Benchmark for Ta2Te3 (C2/m)

Volume. Calculations give 26.47 Å³/atom with r2SCAN+rVV10, 26.2 Å³/atom with optB86b-vdW, 27.93 Å³/atom with the learned potential PET-MAD, at its own relaxed structure and not DFT's, 26.26 Å³/atom with r2SCAN+D3, 26.22 Å³/atom with rev-vdW-DF2, 26.05 Å³/atom with vdW-DF3-opt2, 26.84 Å³/atom with r2SCAN+D4, 27.67 Å³/atom with DFT (r2SCAN), 27.24 Å³/atom with rVV10, 26.3 Å³/atom with r2SCAN+D3(BJ), 24.88 Å³/atom with DFT (LDA) and 25.63 Å³/atom with vdW-DF-cx. Experiment gives 25.83 Å³/atom (diffraction).